Calculated properties

Compound, Space group, Case, Theory, Remark, Volume [Å^3/atom], lab value
gray antimony (Sb), -, -1.5% (0001) biaxial strain, revPBE+D3(BJ), -, 28.5, unstrained Sb (R-3m): volume = 30.20 Å³/atom (diffraction)
B2 FeSi, -, -, DFT-PBEsol, -, 10.2, -
IrPd3Si4, Pm, -, DFT-PBE, -, 14.9, -
Ge2ZrTiO6, Pmm2, -, vdW-DF-C09, -, 13.0, -
Au4In6K, P-6m2, -, DFT-PBEsol, -, 22.7, "volume = 22.70 Å³/atom (293 K, diffraction)"
Li3Se2TaTe2, Cm, -, MACE-MPA-0 (machine-learned potential), -, 33.8, -
AuPd2, Cmcm, pressurized to 8 GPa, DFT-PBEsol, -, 14.8, -
tetragonal TlInSe2, I4/mcm, -, PET-OMAD-S (machine-learned potential), -, 27.1, volume = 27.77 Å³/atom (diffraction)
Ga2TiZn, P4/mmm, -, DFT-PBE, -, 15.3, -
Co6Ge6Y, P6/mmm, -, DFT-PBEsol, -, 13.3, -
S3SeW2, Pmm2, -, GFN1-xTB (tight binding), -, 17.5, -
rhombohedral BaO3Ti, R3m, +3% (0001) biaxial strain, DFT-PBEsol, -, 13.5, unstrained BaO3Ti (R3m): volume = 12.83 Å³/atom (diffraction)
HfO6Pb2Zr, R3m, -, DFT-PBE, -, 14.8, -
C5Hf2Ta3, R-3m, -, DFT-PBEsol, -, 11.5, -
monoclinic BaBiO3, C2/m, +3% (100) biaxial strain, PET-OMAD-S (machine-learned potential), -, 17.1, unstrained BaBiO3 (C2/m): volume = 16.35 Å³/atom (diffraction)
HfO2, P-3m1, -, r2SCAN+rVV10, -, 13.5, HfO2 (P21/c): volume = 11.53 Å³/atom (diffraction)
enargite-type Cu3PS4, -, -, DFT-PBEsol, -, 16.7, volume = 17.52 Å³/atom (diffraction)
chalcopyrite-type P2SnZn, -, "ε_[001] = -3%, uniaxial", DFT-PBEsol, -, 22.1, -
Al2KZn2, I4/mmm, -, DFT-PBEsol, -, 21.3, -
O4SiSn, Pmma, pressurized to 4.5 GPa, DFT (r2SCAN), -, 21.3, -
Se, P3121, -, MACE-MPA-0+D3(BJ) (machine-learned potential), doubtful: it relaxed to a cell whose proportions differ from the given one's by over 8%, 28.7, volume = 27.10 Å³/atom (diffraction)
2H-GeSi, -, "ε_[1-100] = -2%, uniaxial", DFT-PBE, -, 21.6, -
AlAs5Ga2In2, R3m, ordered R3m structure with 43% unlike-atom pairs, DFT-PBEsol, -, 24.9, -
C3Ge2Si3Sn2, R3m, -, DFT (LDA), -, 15.7, -
CuFe5Rh4, P4/m, -, DFT-PBE, -, 13.3, -
bixbyite In2O3, Ia-3, -, PET-MAD-S 1.6 (machine-learned potential), -, 13.1, volume = 12.94 Å³/atom (diffraction)
La2O6RuTi, P4/mmm, pressurized to 2 GPa, DFT-PBEsol, -, 11.9, -
AlP2Sc, P3m1, -, DFT-PBE, -, 23.5, -
beta-CrO4P, Cmcm, -1.5% (001) biaxial strain, DFT (r2SCAN), not the ground state, 10.1, unstrained CrO4P (Imma): volume = 11.74 Å³/atom (diffraction)
C5Si4Sn, R3m, -1% (0001) biaxial strain, DFT-PBE, -, 11.4, -
Ga2AlSb3, I-4m2, -, rSCAN, -, 29.1, -
SiO2, Imma, +0.8% biaxial strain in the (100) plane, DFT (r2SCAN), -, 18.7, unstrained SiO2 (P3121): volume = 12.58 Å³/atom (diffraction)